At the r2SCAN+D3(BJ) level, telluronevskite (Bi3TeSe2) (space group P-3m1) (remark: doubtful: it includes the strain energy of another functional's geometry) shows a formation energy per atom of -0.29 eV/atom.

At the MACE-MPA-0+D3(BJ) (machine-learned potential) level, Ga1 In1 Te2 (space group R3m) shows an atomic volume of 31.4 Å^3/atom.

At the PBE+D3(BJ) level, NbWS3Se (space group P3m1) shows a formation energy per atom of -0.96 eV/atom.

At the PBEsol level, C1 Si1 Sn1 Ta1 (space group Pmm2) (5 GPa) shows an atomic volume of 16.0 Å^3/atom.

According to LDA, Ag4 Cl1 I3 (space group P3m1) (uniaxial strain ∥ [11-20]: -1%) has a me* of 0.20 mₑ.

At the SevenNet-l3i5+D3(BJ) (machine-learned potential) level, Hf1 N4 O2 Si2 Zr1 (space group P1) shows a B0 of 100 GPa.

At the optB88-vdW level, Pb1 S1 Se1 Sn1 (space group R3m) shows a GH of 18.18 GPa, a Young's modulus (Voigt–Reuss–Hill average) of 46.73 GPa, an elastic stiffness coefficient c11 of 78.05 GPa, an elastic stiffness coefficient c12 of 23.39 GPa, an elastic stiffness coefficient c13 of 24.65 GPa and an elastic stiffness coefficient c33 of 40.83 GPa.

According to PBE, Ta (space group Im-3m) (4 GPa) has an atomic volume of 17.8 Å^3/atom. In the lab, Ta (Im-3m) at ambient pressure shows a volume of 18.01 Å³/atom (diffraction).

At the r2SCAN level, Ag3 P1 S4 (space group I-42m) shows a formation energy per atom of -0.26 eV/atom.

At the PBE level, Mg2SO4 (space group P2/c) shows a hole effective mass mh* harmonically averaged over directions of 0.595 mₑ.

At the PBE level, C7 Ge1 Si6 (space group R3m) shows a calculated bandgap of 1.77 eV.

According to SCAN, As1 Nb1 P1 Ta1 (space group Imm2) (uniaxial strain ∥ [100]: +2%) (remark: doubtful) has a density of electronic states g(E) within roughly 0.2 eV on either side of the Fermi level of 0.140 states/eV per atom.

At the PBE level, MgSn2O3 (space group P3m1) shows a mass density of 4.706 g/cm3, an avg. NN distance rNN of 2.122 Å, a lattice parameter a of 3.381 Å, a cell length c of 22.08 Å and a mean distance between the tin site and the 4 closest atoms of 2.484 Å.

According to r2SCAN+D3(BJ), B5 In1 N6 (space group P3m1) has a density of electronic states g(E) within roughly 0.4 eV on either side of the Fermi level of 0.132 states/eV per atom.

At the r2SCAN0 level, Ge1 Sb1 Sc1 Se5 Sn1 (space group P3m1) (-2% isotropic strain within the (0001) plane) shows a calculated bandgap of 1.10 eV.

At the LDA level, α-SnO (space group P4/nmm) (+0.8% isotropic strain within the (100) plane) (remark: without LO-TO splitting) shows a maximum zone-center phonon frequency (no LO-TO splitting) of 471 1/cm.